NiCu3 intermetallic (space group Cmmm) ((100) in-plane biaxial strain of +1.2%) was studied in EAM (force field), where its volume equals 12 Å³ per atom. Within r²SCAN, α-Bi is found to have a volume of 37 Å³ per atom. As measured, it has a volume of 34.99 Å³/atom (4 K, diffraction). the potassium scandium titanium oxide KScTi2O6 (space group Amm2) was studied in r²SCAN, where its volume equals 12 Å³ per atom. Within GGA-PBE, the scandium indium gallium nitride ScIn2GaN4 (space group P3m1) ((0001) in-plane biaxial strain of -2.4%) is found to have a volume of 14 Å³ per atom. In3AlN2Sb2 (space group Cmm2) was studied in GGA-PBE, where its volume equals 23 Å³ per atom. the hafnium zirconium titanium oxide Hf2ZrTiO8 (space group Pmm2) (under an applied pressure of 4.5 GPa) was studied in GGA-PBEsol, where its volume equals 10 Å³ per atom. Sn6As3I2Cl (space group C2/m) (under an applied pressure of 1 GPa) was studied in MACE-MPA-0 (machine-learned potential), where its volume equals 30 Å³ per atom. Within r²SCAN, LiBiHfTiO6 (space group F-43m) (under an applied pressure of 9 GPa) is found to have a volume of 12 Å³ per atom. Within PET-OMAD-S (machine-learned potential), the lithium gold antimonide LiAuSb (space group F-43m) is found to have a volume of 21 Å³ per atom. Zr2S3Te (space group Pmn21) was studied in rev-vdW-DF2, where its volume equals 25 Å³ per atom. CuAu-ordered Ga2PAs was studied in GGA-PBEsol, where its volume equals 21 Å³ per atom. the hafnium titanium sulfide HfTiS4 (space group P-3m1) ((0001) in-plane biaxial strain of +1%) was studied in PBE+D3(BJ), where its volume equals 20 Å³ per atom. PdRh3 intermetallic (space group Pm-3m) was studied in GGA-PBEsol, where its volume equals 14 Å³ per atom. the barium lead zirconium oxide BaPbZr2O6 (space group Pmm2) (under uniaxial strain of -1.6% in the [001] direction) was studied in GGA-PBEsol, where its volume equals 14 Å³ per atom. Within SevenNet-l3i5 (machine-learned potential), AsTe (space group Fm-3m) ((001) in-plane biaxial strain of -0.5%) is found to have a volume of 26 Å³ per atom. Within PBE+D4, the sodium magnesium antimonide NaMgSb (space group P4/nmm) ((001) in-plane biaxial strain of -1.2%) (remark: doubtful: the cell isn't fully relaxed) is found to have a volume of 27 Å³ per atom. In the lab, unstrained NaMgSb (P4/nmm) shows a volume of 27.57 Å³/atom (diffraction).